Within DFT-LDA, MnO6SeSr (space group P312) is found to have a largest atomic spin magnetic moment of 2.546 μB, an E_MAE (easy axis > 0) of 0.013 meV atom⁻¹, a K_MCA (> 0 for an easy axis) of 0.165 MJ/m³ and a local orbital moment on the most magnetic species of -0.011 μB.
ClHoS (space group Pmmn) (-0.75% uniaxial strain along [001]) was studied in rev-vdW-DF2, where its largest atomic spin magnetic moment equals 3.757 μB and its σ (uniaxial, tension positive) equals -0.172 GPa.
Within r²SCAN+rVV10, MnS2 (space group P63mc) (-1.2% biaxial strain in the (0001) plane) is found to have a largest atomic spin magnetic moment of 3.126 μB and a half-trace of the in-plane stress tensor (compression negative) of -1.968 GPa. In experiments on unstrained MnS2 (pyrite, Pa-3), the ordered moment is 5 μB (for Mn).
Within GGA-PBEsol, F6MgV (space group C2/m) (+1% biaxial strain in the (100) plane) is found to have a largest atomic spin magnetic moment of 0.891 μB, an energy relative to the unstrained structure of 0.682 meV atom⁻¹ and a half-trace of the in-plane stress tensor (compression negative) of 0.792 GPa.
Within HSE, MgMnSe2 (space group P4/mmm) (at 10 GPa) (remark: not the ground state) is found to have a largest atomic spin magnetic moment of 4.602 μB.
Nb2RuIrO8 (space group Imm2) was studied in LAK, where its largest atomic spin magnetic moment equals 0.773 μB.
Within GGA-PBEsol, Mn2O3 (space group R-3) is found to have a largest atomic spin magnetic moment of 4.612 μB. Experimentally, Mn2O3 (Pbca) has an ordered moment of 3.3 μB (for Mn, 2 K, neutron powder diffraction).
Cu3Ge4O12Sr (space group Im-3) was studied in HSE, where its largest atomic spin magnetic moment equals 0.733 μB.